Benchmark for FeNiN (P4/mmm)

Lattice constant a
- experiment: 2.83 Å (filled-up AuCu I type (tP3))
- calculated, PBE: 2.794 Å

Lattice constant c
- experiment: 3.713 Å (filled-up AuCu I type (tP3))
- experiment: 3.71 Å (powder)
- calculated, PBE: 3.724 Å